DFT results

Task: estimate the r2SCAN+D3(BJ)-ATM result for Y3VO6 (space group R3) (remark: doubtful: the run may have ended in a false, metastable or unconverged electronic or spin state).
Answer: density of states within about 0.2 eV of the Fermi energy 0.534 states/eV per atom and spin polarization near EF 100 %

Q: What does DFT-HSE06 give for Rh2NiCuAl4 (space group Amm2)?
A: The density of states within about 0.2 eV of the Fermi energy is 0.265 states/eV per atom.

Q: What does DFT-HSE06 give for MgZnSe2 (space group Pmc2_1)?
A: The cell length a is 4.114 Å, the length of lattice vector b is 7.151 Å, the c lattice constant is 6.719 Å, the density ρ is 4.161 g cm⁻³ and the avg. NN distance rNN is 2.494 Å.

Task: estimate the DFT-r2SCAN result for Pb2MgS3 (space group I4/mmm).
Answer: ΔHf -1.0 eV per atom

Q: What does r2SCAN+rVV10 give for CuSn (space group I4/mmm)?
A: The density of states within about 0.2 eV of the Fermi energy is 0.326 states/eV per atom and the mean Fermi velocity ⟨vF⟩ is 10.86 10⁵ m/s.

Q: What does DFT (LDA) give for Zr2IrNiGe4 (space group Pm) (remark: doubtful: it includes the strain energy of another functional's geometry)?
A: The ΔHf is -0.5 eV per atom.

Q: What does DFT-r2SCAN give for Pd2Si5GeP4 (space group P1) (-4.5% uniaxial strain along [010], other dimensions held)?
A: The E(ε) − E(0) is 27.38 meV per atom and the uniaxial tensile stress (negative in compression) is -11.63 GPa.

Q: What does DFT-r2SCAN give for Na2Cu3O4 (space group Immm)?
A: The calculated Eg is 0.0 eV.

Task: estimate the DFT-r2SCAN result for Ga3AlN2P2 (space group Pm).
Answer: hole effective mass (harmonic mean over directions) 0.417 m0 and median of the energy distribution of optical transitions 5.649 eV

Q: What does DFT-HSE06 give for MgCdS2 (space group P3m1) (+1% biaxial strain in the (10-10) plane)?
A: The volume is 24 Å^3/atom.

Task: estimate the DFT-PBEsol result for MgCdSi2As4 (space group I-4).
Answer: ΔHf -0.2 eV per atom

Q: What does DFT-r2SCAN give for BaEr2CuO5 (space group Immm)?
A: The volume is 13 Å^3/atom.
In experiments on BaEr2CuO5 (Pnma), the volume is 13.40 Å³/atom (diffraction).